- CaGaO(BO3) (Ccc2): r²SCAN clamped-ion permittivity ε∞ computed with the r2SCAN functional 2.71
- Pt3Ge2 (Cmcm): r²SCAN G 54 GPa, Young's modulus 149 GPa
- Ge2Se (Cmcm): optB86b-vdW total magnetic moment per atom 0.00 μB/atom
- Ra8Ga8O19 (C2/m): r²SCAN calculated VBM–CBM gap 1.69 eV
- Rb2WO4 (C2/m): r²SCAN total magnetic moment per atom 0.00 μB/atom
- Sr2IrO3 (Immm): r²SCAN mass density 7.60 g/cc, energy relative to the most stable decomposition products 97 meV atom⁻¹, cohesive energy of the solid 5.39 eV/atom, electronic density of states at the Fermi level N(EF) 0.25 per eV per atom
- double perovskite Ba2SmSbO6: HSE06 (remark: 4f levels left out) calculated VBM–CBM gap 5.80 eV
- SmB3O6 (C2/c): r²SCAN G 55 GPa, Young's modulus 145 GPa
- YAlSe3 (R3m): r2SCAN+rVV10 volume 26.4 Å3/atom
- Ca2FeO4 (Cmce): r²SCAN ΔHf -2.55 eV/atom
- rutile-type FeF2: r2SCAN+U MFP above which phonons contribute half of κL at 300 K from the Boltzmann transport equation with r²SCAN+U 15.1 nm, r2SCAN+U BTE 4ph share of heat-carrying phonon scattering at T = 300 K 15.1 %
- CsCl-type RhGa: r²SCAN ΔHf -0.73 eV/atom; vs observed: formation enthalpy -146.4 kJ/mol (powder, high-temperature direct synthesis calorimetry)
- In4PS8 (F-43m): r2SCAN, from the Fermi surface average Drude plasma frequency 2.18 eV
- Cr2GeSeO8 (Cmmm): r2SCAN+U MFP above which phonons contribute half of κL at 300 K from the Boltzmann transport equation with r²SCAN+U 74.3 nm, r2SCAN+U BTE 4ph share of heat-carrying phonon scattering at T = 300 K 4.0 %
- Dy2Ti2O7 (Fd-3m): r²SCAN G 113 GPa, Young's modulus 287 GPa
- Ag2BeSnS4 (I-42m): r2SCAN+rVV10 compression modulus 70 GPa